Co6BGa2 [P-62m], ISPIN = 1; MS-B86bl; calculated band gap: 0.00 eV
Cr2Pt9Cu [I4/mmm], I4/mmm ordered phase, 67% dissimilar pairs; r2SCAN (remark: doubtful: it includes the strain energy of another functional's geometry); energy per atom referenced to the P4/mmm atomic arrangement: 3.320 meV per atom
α-quartz silicon(IV) oxide; PBEsol; volume per atom: 12.9 Å3/atom; vs experimental value: volume = 12.56 Å³/atom (diffraction)
La4Zn3 [R-3]; PET-OMAD-S (machine-learned potential); elastic tensor component C44: 4.65 GPa; ν_VRH: 0.420; isotropic aggregate VP: 2.911 km/s; transverse acoustic velocity vT in polycrystalline form: 1.083 km/s; Debye temperature ΘD from the average sound velocity: 124.5 K
WPt4 [I4/m]; LDA; near-Fermi-level density of states (DOS, window half-width ≈ 0.2 eV): 0.844 states/eV per atom
KTlGe2H6 [Pm]; LDA; ΔEf: -0.09 eV atom⁻¹
HfZrMoS6 [P-31m]; rev-vdW-DF2; volume per atom: 20.4 Å3/atom
CH7N7O4 [Pc], +1.5% (001) biaxial strain, out-of-plane dimension fixed; B3LYP; calculated band gap: 4.23 eV
Sr4Pd3Au5Sn2Ge6 [Fmm2]; r2SCAN; lattice parameter a: 8.944 Å; b-axis length: 8.965 Å; cell parameter along the c axis: 21.65 Å; crystallographic density Dx: 8.909 g/cm^3; mean nearest-neighbour (NN) spacing: 2.733 Å
Tl4CdHgSi2S8 [P-42m]; MVS (remark: doubtful); optical constant k at λ = 589 nm: 0.028
Pb2ZrTaO6 [Fm-3m]; PBEsol; ν_VRH: 0.393; isotropic aggregate VP: 5.049 km/s; transverse acoustic velocity vT in polycrystalline form: 2.123 km/s; Debye temperature ΘD from the average sound velocity: 298.6 K
CaCdOS [P6_3mc], +0.5% uniaxial deformation along [0001]; r2SCAN; harmonic mean of the directional hole effective masses: 0.567 m_0